ZnAlAsSe (R3m) (temperature: 300, grain: 20) was studied in Boltzmann equation in PET-MAD, on a structure that the potential relaxed and DFT didn't, where its coherence (tunnelling) conductivity normalised to total κL at 300 K (BTE, MLIP force constants) equals 0.36 %, its MLIP-BTE ratio of four-phonon to total scattering for heat-conducting modes at T = 300 K equals 12.4 %, its MFP below which phonons contribute 50% of κ_lat at 300 K (ML potential, BTE) equals 104.1 nm, its MLIP lattice thermal conductivity in the a direction at 300 K from the phonon BTE equals 20.04 W/(m K), its κL along b at 300 K (BTE, MLIP) equals 20.04 W/(m K) and its κph ∥ c (300 K, BTE, ML potential) equals 17.06 W/(m K). Mg2HgCdS4 (Amm2) (temperature: 300) was studied in Boltzmann equation in PET-MAD, on a structure that the potential relaxed and DFT didn't, where its coherence (tunnelling) conductivity normalised to total κL at 300 K (BTE, MLIP force constants) equals 3.47 %, its MLIP-BTE ratio of four-phonon to total scattering for heat-conducting modes at T = 300 K equals 14.8 %, its MFP below which phonons contribute 50% of κ_lat at 300 K (ML potential, BTE) equals 14.9 nm, its MLIP lattice thermal conductivity in the a direction at 300 K from the phonon BTE equals 4.88 W/(m K), its κL along b at 300 K (BTE, MLIP) equals 4.32 W/(m K) and its κph ∥ c (300 K, BTE, ML potential) equals 2.58 W/(m K). AlAsO4 (I41md) (temperature: 300) was studied in Boltzmann equation in PET-MAD, on a structure that the potential relaxed and DFT didn't, where its coherence (tunnelling) conductivity normalised to total κL at 300 K (BTE, MLIP force constants) equals 2.11 %, its MLIP-BTE ratio of four-phonon to total scattering for heat-conducting modes at T = 300 K equals 2.2 %, its MFP below which phonons contribute 50% of κ_lat at 300 K (ML potential, BTE) equals 67.6 nm, its MLIP lattice thermal conductivity in the a direction at 300 K from the phonon BTE equals 24.49 W/(m K), its κL along b at 300 K (BTE, MLIP) equals 24.49 W/(m K) and its κph ∥ c (300 K, BTE, ML potential) equals 31.33 W/(m K). Within Boltzmann equation in PET-MAD, on a structure that the potential relaxed and DFT didn't, MgAl2SiN4 (Cmc21) (temperature: 300) is found to have a coherence (tunnelling) conductivity normalised to total κL at 300 K (BTE, MLIP force constants) of 0.59 %, a MLIP-BTE ratio of four-phonon to total scattering for heat-conducting modes at T = 300 K of 1.6 %, a MFP below which phonons contribute 50% of κ_lat at 300 K (ML potential, BTE) of 260.4 nm, a MLIP lattice thermal conductivity in the a direction at 300 K from the phonon BTE of 95.34 W/(m K), a κL along b at 300 K (BTE, MLIP) of 103.76 W/(m K) and a κph ∥ c (300 K, BTE, ML potential) of 116.32 W/(m K). Within Boltzmann equation in PET-MAD, on a structure that the potential relaxed and DFT didn't, zinc-blende magnesium selenide (temperature: 300) is found to have a coherence (tunnelling) conductivity normalised to total κL at 300 K (BTE, MLIP force constants) of 1.01 %, a MLIP-BTE ratio of four-phonon to total scattering for heat-conducting modes at T = 300 K of 15.1 %, a MFP below which phonons contribute 50% of κ_lat at 300 K (ML potential, BTE) of 82.0 nm, a MLIP lattice thermal conductivity in the a direction at 300 K from the phonon BTE of 24.83 W/(m K), a κL along b at 300 K (BTE, MLIP) of 24.83 W/(m K) and a κph ∥ c (300 K, BTE, ML potential) of 24.83 W/(m K). BaVB2O6 (R-3) (temperature: 300) was studied in Boltzmann equation in PET-OMat, on a structure that the potential relaxed and DFT didn't, where its coherence (tunnelling) conductivity normalised to total κL at 300 K (BTE, MLIP force constants) equals 19.66 %, its MLIP-BTE ratio of four-phonon to total scattering for heat-conducting modes at T = 300 K equals 17.1 %, its MFP below which phonons contribute 50% of κ_lat at 300 K (ML potential, BTE) equals 2.6 nm, its MLIP lattice thermal conductivity in the a direction at 300 K from the phonon BTE equals 2.81 W/(m K), its κL along b at 300 K (BTE, MLIP) equals 2.81 W/(m K) and its κph ∥ c (300 K, BTE, ML potential) equals 1.45 W/(m K). Within Boltzmann equation in PET-MAD, on a structure that the potential relaxed and DFT didn't, magnesium antimonate (P42/mnm) (temperature: 300) is found to have a coherence (tunnelling) conductivity normalised to total κL at 300 K (BTE, MLIP force constants) of 1.02 %, a MLIP-BTE ratio of four-phonon to total scattering for heat-conducting modes at T = 300 K of 2.7 %, a MFP below which phonons contribute 50% of κ_lat at 300 K (ML potential, BTE) of 95.2 nm, a MLIP lattice thermal conductivity in the a direction at 300 K from the phonon BTE of 26.16 W/(m K), a κL along b at 300 K (BTE, MLIP) of 26.16 W/(m K) and a κph ∥ c (300 K, BTE, ML potential) of 30.04 W/(m K). Within Boltzmann equation in PET-MAD, on a structure that the potential relaxed and DFT didn't, LuSbS3 (Pnma) (temperature: 300) is found to have a coherence (tunnelling) conductivity normalised to total κL at 300 K (BTE, MLIP force constants) of 3.66 %, a MLIP-BTE ratio of four-phonon to total scattering for heat-conducting modes at T = 300 K of 8.6 %, a MFP below which phonons contribute 50% of κ_lat at 300 K (ML potential, BTE) of 43.3 nm, a MLIP lattice thermal conductivity in the a direction at 300 K from the phonon BTE of 1.71 W/(m K), a κL along b at 300 K (BTE, MLIP) of 6.51 W/(m K) and a κph ∥ c (300 K, BTE, ML potential) of 1.23 W/(m K). Within Boltzmann equation in PET-MAD, on a structure that the potential relaxed and DFT didn't, Ba2Sr2AlAsO8 (Pc) (temperature: 300) is found to have a coherence (tunnelling) conductivity normalised to total κL at 300 K (BTE, MLIP force constants) of 47.45 %, a MLIP-BTE ratio of four-phonon to total scattering for heat-conducting modes at T = 300 K of 16.0 %, a MFP below which phonons contribute 50% of κ_lat at 300 K (ML potential, BTE) of 3.5 nm, a κL along b at 300 K (BTE, MLIP) of 0.97 W/(m K) and a κph ∥ c (300 K, BTE, ML potential) of 0.78 W/(m K). PbP2N4 (Pna21) (temperature: 300) was studied in Boltzmann equation in PET-MAD, on a structure that the potential relaxed and DFT didn't, where its coherence (tunnelling) conductivity normalised to total κL at 300 K (BTE, MLIP force constants) equals 7.09 %, its MLIP-BTE ratio of four-phonon to total scattering for heat-conducting modes at T = 300 K equals 3.8 %, its MFP below which phonons contribute 50% of κ_lat at 300 K (ML potential, BTE) equals 39.7 nm, its MLIP lattice thermal conductivity in the a direction at 300 K from the phonon BTE equals 5.02 W/(m K), its κL along b at 300 K (BTE, MLIP) equals 5.05 W/(m K) and its κph ∥ c (300 K, BTE, ML potential) equals 5.86 W/(m K). KInSb4 (Pnma) (temperature: 300) was studied in Boltzmann equation in PET-MAD, on a structure that the potential relaxed and DFT didn't, where its coherence (tunnelling) conductivity normalised to total κL at 300 K (BTE, MLIP force constants) equals 7.00 %, its MLIP-BTE ratio of four-phonon to total scattering for heat-conducting modes at T = 300 K equals 13.0 %, its MFP below which phonons contribute 50% of κ_lat at 300 K (ML potential, BTE) equals 15.1 nm, its MLIP lattice thermal conductivity in the a direction at 300 K from the phonon BTE equals 0.59 W/(m K), its κL along b at 300 K (BTE, MLIP) equals 2.17 W/(m K) and its κph ∥ c (300 K, BTE, ML potential) equals 0.50 W/(m K). Tl2Pb2O3 (P21/c) (temperature: 300) was studied in Boltzmann equation in PET-MAD, on a structure that the potential relaxed and DFT didn't, where its coherence (tunnelling) conductivity normalised to total κL at 300 K (BTE, MLIP force constants) equals 44.35 %, its MLIP-BTE ratio of four-phonon to total scattering for heat-conducting modes at T = 300 K equals 12.6 %, its MFP below which phonons contribute 50% of κ_lat at 300 K (ML potential, BTE) equals 6.1 nm, its MLIP lattice thermal conductivity in the a direction at 300 K from the phonon BTE equals 0.43 W/(m K), its κL along b at 300 K (BTE, MLIP) equals 0.62 W/(m K) and its κph ∥ c (300 K, BTE, ML potential) equals 0.86 W/(m K). Within Boltzmann equation in PET-MAD, on a structure that the potential relaxed and DFT didn't, Mg2InPS2 (Imm2) (temperature: 300) is found to have a coherence (tunnelling) conductivity normalised to total κL at 300 K (BTE, MLIP force constants) of 1.00 %, a MLIP-BTE ratio of four-phonon to total scattering for heat-conducting modes at T = 300 K of 8.0 %, a MFP below which phonons contribute 50% of κ_lat at 300 K (ML potential, BTE) of 121.7 nm, a MLIP lattice thermal conductivity in the a direction at 300 K from the phonon BTE of 20.99 W/(m K), a κL along b at 300 K (BTE, MLIP) of 12.86 W/(m K) and a κph ∥ c (300 K, BTE, ML potential) of 12.89 W/(m K). Lu2WO6 (C2/c) (temperature: 300) was studied in Boltzmann equation in PET-MAD, on a structure that the potential relaxed and DFT didn't, where its coherence (tunnelling) conductivity normalised to total κL at 300 K (BTE, MLIP force constants) equals 37.98 %, its MLIP-BTE ratio of four-phonon to total scattering for heat-conducting modes at T = 300 K equals 6.1 %, its MFP below which phonons contribute 50% of κ_lat at 300 K (ML potential, BTE) equals 3.8 nm, its MLIP lattice thermal conductivity in the a direction at 300 K from the phonon BTE equals 1.51 W/(m K), its κL along b at 300 K (BTE, MLIP) equals 1.31 W/(m K) and its κph ∥ c (300 K, BTE, ML potential) equals 1.83 W/(m K). Within Boltzmann equation in PET-OMat, on a structure that the potential relaxed and DFT didn't, FeSbO4 (I41md) (temperature: 300) is found to have a coherence (tunnelling) conductivity normalised to total κL at 300 K (BTE, MLIP force constants) of 3.08 %, a MLIP-BTE ratio of four-phonon to total scattering for heat-conducting modes at T = 300 K of 3.1 %, a MFP below which phonons contribute 50% of κ_lat at 300 K (ML potential, BTE) of 61.6 nm, a MLIP lattice thermal conductivity in the a direction at 300 K from the phonon BTE of 17.65 W/(m K), a κL along b at 300 K (BTE, MLIP) of 17.65 W/(m K) and a κph ∥ c (300 K, BTE, ML potential) of 25.03 W/(m K). Within Boltzmann equation in PET-MAD, on a structure that the potential relaxed and DFT didn't, lithium yttrium fluoride (I4/mcm) (temperature: 300) is found to have a coherence (tunnelling) conductivity normalised to total κL at 300 K (BTE, MLIP force constants) of 17.00 %, a MLIP-BTE ratio of four-phonon to total scattering for heat-conducting modes at T = 300 K of 13.0 %, a MFP below which phonons contribute 50% of κ_lat at 300 K (ML potential, BTE) of 8.6 nm, a MLIP lattice thermal conductivity in the a direction at 300 K from the phonon BTE of 4.12 W/(m K), a κL along b at 300 K (BTE, MLIP) of 4.12 W/(m K) and a κph ∥ c (300 K, BTE, ML potential) of 2.45 W/(m K). Experiment gives LiYF4 (I41/a) a thermal conductivity of 7.2 W/(m K) (along c, 300 K). Experiment gives LiYF4 (I41/a) a thermal conductivity of 7.2 W/(m K) (single crystal, in the basal plane).